Computed values

Calculations on the intermetallic Zr2NbAu(110) surface (space group P4/mmm, tetragonal) (slab thickness = 7.3 Å) with r2SCAN+SOC yield a surface energy γ of 1.79 J m⁻².

Calculations on the intermetallic PtZnIn(110) surface (space group F-43m, cubic) (slab thickness = 6.5 Å) with DFT (PBEsol) yield a work function φ of 4.33 eV.

With GFN1-xTB (tight binding), we obtain for V_Si (q = 0) (site 2 of 11) in Ge4Si11C (space group Cm, monoclinic) (32 atoms/cell) an average DOS within approximately ±0.4 eV of the Fermi level of 0.229 states/eV per atom.

With r2SCAN meta-GGA, we obtain for Sn_Bi in Na2YBiTe4 (sodium yttrium bismuth telluride) (space group P2/m, monoclinic) (1/4 substitution) a ΔE_sub of 0.50 eV.

Calculations on S_O (site 4 of 5) in ScAlTiO5 (scandium aluminum titanium oxide) (space group Cmc2_1, orthorhombic) (1/30 substitution) with r2SCAN+rVV10 yield a ΔE_sub of 3.71 eV.

Calculations on intermetallic FePt3 (space group P6_3/mmc, hexagonal) with DFT (PBEsol) yield an average DOS within approximately ±0.2 eV of the Fermi level of 1.035 states/eV per atom, a spin polarization near the Fermi level of -21.05 % and a highest spin moment of any atom of 3.200 Bohr magnetons. In the lab, FePt3 (Pm-3m) shows an ordered moment of 3.3 μB (for Fe, neutron diffraction).

With r2SCAN+D3(BJ), we obtain for Sn2PtS4Se2 (space group Cm, monoclinic) (remark: doubtful) a harmonic mean of the directional hole effective masses of 0.687 m_0.

Calculations on V_Cr (q = 0) in TiCrN (titanium chromium nitride) (space group P4/nmm, tetragonal) (24-atom cell, chemical potentials of the pure elements) with r2SCAN-L (remark: doubtful: it includes the strain energy of another functional's geometry) yield an E_f of 2.07 eV.

With PBEsol+D3(BJ), we obtain for Pb_Ga (site 2 of 2) in monoclinic digallium trisulfide (space group Cc, monoclinic) (1/12 substitution) a net spin magnetization integrated over the cell of 0.999 Bohr magnetons and a highest spin moment of any atom of 0.198 Bohr magnetons.

With r2SCAN meta-GGA, we obtain for Bi_Mn in hexagonal MnCoGe (1/12 substitution) a ΔE_sub of 3.90 eV.

Calculations on ordered Ta1.5Nb2.5W3 (space group Amm2, orthorhombic) with r2SCAN meta-GGA yield a volume per atom of 17.0 Å3/atom.

With r2SCAN meta-GGA, we obtain for ordered Ta1.5Nb0.5IrAl3 (space group P3m1, trigonal) a volume per atom of 15.3 Å3/atom.

With r2SCAN meta-GGA, we obtain for SrPb3Ba2B2N6 (space group I4mm) a computed VBM–CBM gap of 0.51 eV.

With DFT (PBEsol), we obtain for C_B in CeCo4B4-type YRh4B4 (1/16 substitution) a ΔE_sub of 1.73 eV.

Calculations on Zn_Cd (q = 0) (next to 1 S and 3 Te) in ordered Cd0.75Zn0.25S0.25Te0.75 (space group Amm2, orthorhombic) (32 atoms/cell) with HSE06 hybrid DFT yield an average outward displacement of the defect's nearest neighbors of -0.141 Å and a max. displacement of host atoms of 0.151 Å.

Calculations on RbLiGeF6 (space group P312, trigonal) with SevenNet-l3i5 (machine-learned potential) yield a ΔH_f of -2.79 eV/atom.

With HSE06 hybrid DFT, we obtain for B7N4P3 (space group Imm2, orthorhombic) a computed largest energy gap near the Fermi level of 1.558 eV and a computed gap between the highest occupied and lowest unoccupied levels of 1.558 eV.

With r2SCAN meta-GGA, we obtain for the intermetallic SnAu(110) surface (space group Pm-3m, cubic) (slab thickness = 7.4 Å) a surface energy γ of 0.40 J m⁻².

With HISS+SOC, we obtain for the (11-20) surface of GaAl5 (space group P-6m2) (4.3 Å film) (remark: doubtful: it includes the strain energy of another functional's geometry) a surface energy γ of 0.96 J m⁻².

Calculations on ordered Sr3Al1.5Ga0.5As4 (space group P1, triclinic) with HSE06 hybrid DFT yield a computed VBM–CBM gap of 1.74 eV.

With HSE06 hybrid DFT, we obtain for P substituting for O (site 1 of 4) in La3ScO6 (space group Cmc21) (1 in 24) a computed largest energy gap near the Fermi level of 2.650 eV, a computed gap between the highest occupied and lowest unoccupied levels of 1.213 eV, a net spin magnetization integrated over the cell of 1 Bohr magnetons and a highest spin moment of any atom of 0.451 Bohr magnetons.

Calculations on Mg2ZnN2 (magnesium zinc nitride) (space group C2/m, monoclinic) with DFT (PBEsol) yield a K_0 of 93 GPa.

With HSE06 hybrid DFT, we obtain for Sc3Ru2Al (space group P4/mmm) an average DOS within approximately ±0.2 eV of the Fermi level of 0.385 states/eV per atom.

With HSE06 hybrid DFT, we obtain for the intermetallic Co4Pd(10-11) surface (space group R-3m, rhombohedral) (slab thickness = 6.6 Å) (remark: doubtful: the cells may be in different spin or electronic states, so their differences needn't come from the stated change) a magnetic moment of 1.66 μ_B/atom.